Computed values

| formula | space group | case | functional | remark | result | expt. |
|---|---|---|---|---|---|---|
| PtCu3 | Pm-3m | (111) surface, 4.3 Å film | PBE | doubtful | electronic density of states near the Fermi level (within about 0.2 eV) 0.477 states/eV per atom | - |
| TiMo | - | (010) surface slab, thickness ≈ 9 Å, indexed as {110} in the underlying cubic cell, Ta substituted for the outermost Ti | r2SCAN | - | electronic density of states near the Fermi level (within about 0.2 eV) 0.935 states/eV per atom | - |
| Zr | - | (111) surface slab, thickness ≈ 10 Å, Hf substituted for the outermost Zr | WC | - | electronic density of states near the Fermi level (within about 0.2 eV) 1.561 states/eV per atom | - |
| orthorhombic MnFeNi2(1 1 0) | Pmmm, #47 | 8.0 Å thick | LDA | not the ground state | electronic density of states near the Fermi level (within about 0.2 eV) 1.364 states/eV per atom; spin polarization around the Fermi energy -6.67 %; maximum site-projected spin moment 3.481 Bohr magnetons | - |
| CsRb | Pm-3m | - | MS2 | - | electronic density of states near the Fermi level (within about 0.2 eV) 1.067 states/eV per atom; Fermi velocity averaged over the Fermi surface 5.543 10⁵ m/s | - |
| orthorhombic HfVB2(1 0 0) | Pmn2_1, #31 | 9.2 Å thick | PBEsol | - | electronic density of states near the Fermi level (within about 0.2 eV) 0.567 states/eV per atom | - |
| ZrWN2 | P-6m2 | - | PBE | - | electronic density of states near the Fermi level (within about 0.2 eV) 0.387 states/eV per atom; Fermi velocity averaged over the Fermi surface 6.039 10⁵ m/s | - |
| D022 NbNi3 | - | - | vdW-DF-C09 | - | electronic density of states near the Fermi level (within about 0.2 eV) 0.421 states/eV per atom; Fermi velocity averaged over the Fermi surface 4.022 10⁵ m/s | - |
| tetragonal SnSi2(1 1 0) | I4/mmm, #139 | 7.1 Å thick | SCAN | doubtful: the k-mesh, or the interpolation on it, may be too coarse | electronic density of states near the Fermi level (within about 0.2 eV) 0.398 states/eV per atom | - |
| monoclinic ordered W0.5Mo0.5Si2(1 0 0) | C2/m, #12 | 3.9 Å thick | PBE | - | electronic density of states near the Fermi level (within about 0.2 eV) 1.130 states/eV per atom | - |
| fcc Ca | Fm-3m, #225 | - | PBE | - | electronic density of states near the Fermi level (within about 0.2 eV) 1.241 states/eV per atom | - |
| monoclinic RuNiGe2(0 0 1) | P2_1, #4 | 4.7 Å thick | revPBE | doubtful | electronic density of states near the Fermi level (within about 0.2 eV) 0.454 states/eV per atom | - |
| hcp Pb | P63/mmc | (0001) surface, 14.6 Å film | LDA | - | electronic density of states near the Fermi level (within about 0.2 eV) 0.632 states/eV per atom | - |
| tetragonal RbMnSb | P4/nmm, #129 | - | PBEsol | not the ground state | electronic density of states near the Fermi level (within about 0.2 eV) 0.699 states/eV per atom; spin polarization around the Fermi energy -15.72 %; maximum site-projected spin moment 3.623 Bohr magnetons | ordered moment = 4.22 μB (powder, for Mn, 9.9 K, neutron diffraction) |
| NiCu2 | - | (111) film, about 13 Å thick, with Pt for the outermost Cu | RPBE | - | electronic density of states near the Fermi level (within about 0.2 eV) 1.006 states/eV per atom; spin polarization around the Fermi energy -58.79 %; maximum site-projected spin moment 0.729 Bohr magnetons | - |
| rhombohedral VTaC2(10-10) | R-3m, #166 | 4.4 Å thick | PBEsol | - | electronic density of states near the Fermi level (within about 0.2 eV) 0.732 states/eV per atom | - |
| tetragonal Lu2Pd2In(1 0 0) | P4/mbm, #127 | 3.8 Å thick | PBEsol | doubtful: the k-mesh, or the interpolation on it, may be too coarse | electronic density of states near the Fermi level (within about 0.2 eV) 0.808 states/eV per atom | - |
| Pt2Mo-type VNi2 | Immm, #71 | - | PW91 | - | electronic density of states near the Fermi level (within about 0.2 eV) 0.844 states/eV per atom; Fermi velocity averaged over the Fermi surface 3.528 10⁵ m/s | - |
| tetragonal Fe2CoNi(1 0 0) | I4/mmm, #139 | 7.3 Å thick | PBE | - | electronic density of states near the Fermi level (within about 0.2 eV) 1.200 states/eV per atom; spin polarization around the Fermi energy -71.19 %; maximum site-projected spin moment 2.966 Bohr magnetons | - |
| HfTiSi4 | P2/c | (001) surface, 6.3 Å film | PBE | - | electronic density of states near the Fermi level (within about 0.2 eV) 0.436 states/eV per atom | - |
| Ni2GaAs | Pmn21 | - | PBEsol | - | electronic density of states near the Fermi level (within about 0.2 eV) 0.359 states/eV per atom | - |
| NbMo | - | (010) surface slab, thickness ≈ 9 Å, indexed as {110} in the underlying cubic cell, Re substituted for the outermost Mo | RPBE | doubtful | electronic density of states near the Fermi level (within about 0.2 eV) 0.783 states/eV per atom | - |
| tetragonal PtCuAl4(1 0 0) | I422, #97 | 6.1 Å thick | PBE | doubtful | electronic density of states near the Fermi level (within about 0.2 eV) 0.519 states/eV per atom | - |
| CoAl | - | (001) surface slab, ≈12-Å-thick layer with the outermost Al substituted by Ti, indices in the ordered crystal's lattice basis | PBEsol | - | electronic density of states near the Fermi level (within about 0.2 eV) 0.980 states/eV per atom | - |